Calculated properties

formula, space group, system, experimental value, functional, remark, result
TiMoN2, P-3m1, -, -, DFT-PBE, -, mean Fermi velocity ⟨v_F⟩ 3.582 10⁵ m/s
NiSc, Pm-3m, +1.5% biaxial strain in the (001) plane, -, WC, -, mean Fermi velocity ⟨v_F⟩ 5.956 10⁵ m/s
half-Heusler ErNiSb, No. 216, "biaxially strained by -2.25% in the (001) plane, cell otherwise fixed", -, DFT-PBEsol, -, "mean Fermi velocity ⟨v_F⟩ 0.930 10⁵ m/s; largest atomic spin magnetic moment 2.645 μ_B; energy difference ΔE with respect to the unstrained lattice 15.87 meV atom⁻¹; average in-plane normal stress (+ tensile, − compressive) -5.899 GPa"
L12 Cu₃Ag, -, +1% biaxial strain parallel to (001), -, DFT-PBEsol, doubtful, mean Fermi velocity ⟨v_F⟩ 8.557 10⁵ m/s
CsCl-type MgPd, No. 221, -, -, DFT-PBEsol, doubtful, mean Fermi velocity ⟨v_F⟩ 6.449 10⁵ m/s
NiCl₂, No. 225, pressurized to 3 GPa, NiCl2 (R-3m) at ambient pressure: ordered moment 2.11 μB (for Ni), DFT (LDA), -, mean Fermi velocity ⟨v_F⟩ 1.858 10⁵ m/s; largest atomic spin magnetic moment 1.355 μ_B
Pb₃Sn, No. 115, -, -, DFT-PBE, doubtful, mean Fermi velocity ⟨v_F⟩ 6.689 10⁵ m/s
SrPb₃, No. 221, "biaxially strained by +3% in the (111) plane, cell otherwise fixed", -, SCAN, doubtful, mean Fermi velocity ⟨v_F⟩ 5.179 10⁵ m/s